DFT results

When unstrained AlCu (C2/m) is measured, the volume is 14.03 Å³/atom (diffraction).
Q: What does PBE give for eta2-AlCu (space group C2/m) (+0.8% biaxial strain in the (100) plane)?
A: The volume is 14 Å³ per atom.

When VO2 (P42/mnm) is measured, the volume is 9.77 Å³/atom (diffraction).
Task: estimate the PBEsol result for rutile VO2 (space group P42/mnm).
Answer: volume 10 Å³ per atom

Task: estimate the PBE result for tetragonal TlCsIBr (space group P4/mmm).
Answer: volume 49 Å³ per atom

Q: What does vdW-DF give for orthorhombic Zr2PbBaO6 (space group Pmm2) (-1.5% uniaxial strain along [001])?
A: The volume is 15 Å³ per atom.

Task: estimate the PBE result for orthorhombic CaLi4B2O6 (space group Pnnm) (+1.5% biaxial strain in the (100) plane).
Answer: volume 10 Å³ per atom

Task: estimate the MACE-MPA-0 (machine-learned potential) result for Ga2Al3BN6 (space group P3m1).
Answer: volume 10 Å³ per atom

Task: estimate the PBE+D3(BJ) result for orthorhombic B6N5P (space group Amm2).
Answer: volume 10 Å³ per atom

Q: What does PET-OMAD-S (machine-learned potential) give for Li4NiPdAs4 (space group C2/m)?
A: The volume is 17 Å³ per atom.

Task: estimate the rigid-ion Morse (force field) result for trigonal Zn7MgO8 (space group P3m1) (-1% biaxial strain in the (0001) plane).
Answer: volume 12 Å³ per atom

Task: estimate the GFN1-xTB (tight binding) result for monoclinic Pb6SSe3Te2 (space group Pm).
Answer: volume 27 Å³ per atom

Q: What does r2SCAN+D3(BJ) give for trigonal SnSeS (space group P3m1)?
A: The volume is 25 Å³ per atom.

Q: What does Stillinger-Weber (force field) give for trigonal ZnCdTe2 (space group P3m1)?
A: The volume is 31 Å³ per atom.

Task: estimate the PBEsol result for orthorhombic cobalt digermanide (space group Cmce) (-0.5% biaxial strain in the (001) plane).
Answer: volume 14 Å³ per atom

Experiment gives ZnO (P63mc) a volume of 11.90 Å³/atom (293 K, diffraction).
Q: What does PBEsol give for rock-salt zinc(II) oxide?
A: The volume is 10 Å³ per atom.

Task: estimate the PBE result for orthorhombic NbTaO5 (space group Pmn21).
Answer: volume 14 Å³ per atom

Q: What does PBE give for orthorhombic GaInSc2N4 (space group Pmmm)?
A: The volume is 12 Å³ per atom.

Q: What does r2SCAN give for Hf2NbO6 (space group P-3m1) (-1.5% biaxial strain in the (0001) plane)?
A: The volume is 10 Å³ per atom.

Task: estimate the PBEsol result for monoclinic Al2Sc5P7 (space group C2/m) (-2% biaxial strain in the (010) plane).
Answer: volume 17 Å³ per atom

Q: What does LDA give for monoclinic BiAgO2 (space group C2/m) (+1.2% uniaxial strain along [001])?
A: The volume is 18 Å³ per atom.

In experiments on ZnGeAs2 (I-42d), the volume is 22.40 Å³/atom (diffraction).
Task: estimate the PBE result for chalcopyrite ZnGeAs2 (space group I-42d).
Answer: volume 24 Å³ per atom

Q: What does CHGNet 0.3.0 (machine-learned potential) give for monoclinic Al6NbTa (space group C2/m)?
A: The volume is 16 Å³ per atom.

Task: estimate the PET-OMat-S+D3(BJ) (machine-learned potential) result for hexagonal AlB7N8 (space group P-6m2) (at 6 GPa).
Answer: volume 9 Å³ per atom

When unstrained PbAu2 (Fd-3m) is measured, the volume is 20.75 Å³/atom (diffraction).
Task: estimate the r2SCAN result for cubic PbAu2 (space group Fd-3m) (+2% biaxial strain in the (001) plane).
Answer: volume 22 Å³ per atom

Task: estimate the r2SCAN result for orthorhombic HfNbO4 (space group Cmmm).
Answer: volume 12 Å³ per atom